Computed values

According to r2SCAN, rhombohedral TaSiC₂ (R3m) (remark: without LO-TO splitting) has a highest optical phonon frequency at Γ of 730 1/cm.
Measurements on unstrained NbC (Fm-3m) find a volume of 11.16 Å³/atom (diffraction). According to MEAM (force field), cubic NbC (-0.75% uniaxial strain along [001]) has a cell volume per atom of 11.8 Å³/atom.
When unstrained ZnO (phase not stated) is measured, the electron mass is 0.24 m_e (single crystal, bare mass, above LO phonon frequency, Faraday effect). According to PBEsol, B3 ZnO (+2.4% uniaxial strain along [110]) has an electron band mass of 0.12 mₑ.
According to LDA (VWN), trigonal Zn₂CaP₂ (P-3m1) (-1% uniaxial strain along [0001]) has an electron band mass of 0.32 mₑ.